Calculated properties

compound  space group  system  observed  theory  remark  result
tin selenide Sn2Se  No. 194  -  -  optB88-vdW  -  E_form -0.15 eV per atom
GaAlB2AsP3  No. 6  -  -  HLE17  -  reciprocal of the direction-averaged inverse hole effective mass 0.303 mₑ
cesium copper gold oxide Cs2CuAuO4  No. 38  -  -  DFT (PBEsol)  -  average volume per atom 22.9 Å³/atom
GaBP2  P3m1  -3% biaxial strain in the (0001) plane  -  PET-OMAD-S+D3(BJ) (machine-learned potential)  -  lowest Γ-point phonon frequency excluding acoustic modes (imaginary reported as negative) 51.17 1/cm
magnesium copper zinc selenide MgCuZn2Se4  No. 121  -  -  r2SCAN meta-GGA  -  computed Eg 0.00 eV
CaMgZn2Al intermetallic  No. 119  +0.75% equibiaxial strain in (001)  -  HSE06 hybrid DFT  -  average volume per atom 21.4 Å³/atom
HfPtO4  I41md  -  -  HSEsol  -  CBM effective mass 0.93 mₑ
Rb2ZnGeSe4  No. 121  -  -  PET-MAD-S 1.6 (machine-learned potential)  without LO-TO splitting  top zone-centre optical mode 276 1/cm
Cs2NaInI4  P2/m  +1% biaxial strain in the (001) plane  -  HSE06 hybrid DFT  -  computed Eg 3.42 eV
LaYS3  Cmcm  -  -  rev-vdW-DF2  -  E_form -2.38 eV per atom
TiSi4C5  I-4m2  -  -  GFN1-xTB (tight binding)  -  elastic stiffness coefficient c13 135.0 GPa; elastic stiffness coefficient c33 269.5 GPa; elastic stiffness coefficient c44 93.34 GPa; ν (Hill average) 0.289; longitudinal wave speed cL in a polycrystal 9.818 km/s; transverse elastic wave velocity in the polycrystal 5.349 km/s
AgAlS2  P42/m  on the lattice of AgAlSe2  -  DFT (PBEsol)  -  lowest Γ-point phonon frequency excluding acoustic modes (imaginary reported as negative) 43.84 1/cm
CdZnSeTe  I212121  at 2 GPa  -  HSE06 hybrid DFT  -  average volume per atom 27.8 Å³/atom
lutetium indium oxide Lu7InO12  No. 6  -  -  DFT-LDA  -  computed direct gap Eg,dir 2.380 eV
D1a WNi4  -  -  volume = 11.67 Å³/atom (diffraction)  AM05  -  average volume per atom 11.2 Å³/atom
gallium indium sulfide GaInS2  No. 160  -  -  B3PW91  -  computed direct gap Eg,dir 2.126 eV
BeCu2SnSe3S  P1  -  -  SevenNet-0 (machine-learned potential)  -  Voigt–Reuss–Hill shear modulus 20.69 GPa; Hill-averaged Young's modulus 55.98 GPa; highest Γ-point phonon frequency of the simulation cell 496.9 1/cm; E_mix (ref. BeCu2SnSe4 and BeCu2SnS4, both I-4) 4.857 meV per atom; ν (Hill average) 0.353; longitudinal wave speed cL in a polycrystal 4.210 km/s
MoN2F4  No. 2  +1.6% [100] uniaxial strain  -  HSE06 hybrid DFT  -  computed Eg 2.18 eV
HfAg5 intermetallic  No. 123  -1% equibiaxial strain in (001)  -  DFT (PBEsol)  -  average volume per atom 17.2 Å³/atom
zinc lead oxide ZnPb3O4  No. 25  -  -  rVV10  -  CBM effective mass 0.80 mₑ
ThTeF2  No. 59  -2.4% [001] uniaxial strain  -  DFT (PBEsol)  -  average volume per atom 18.8 Å³/atom
cobalt palladium silicide Co2PdSi2  No. 127  -  -  r2SCAN meta-GGA  -  D(E) averaged from about 0.2 eV below to about 0.2 eV above EF 0.512 states/eV per atom
chalcopyrite AgFeSe2  -  -  -  HSE06 hybrid DFT  without LO-TO splitting  top zone-centre optical mode 255 1/cm
LaTaN2O  No. 26  -  LaTaN2O (perovskite): optical gap = 2.0 eV (powder, 298 K, diffuse reflectance onset)  vdW-DF3-opt2  -  computed Eg 1.01 eV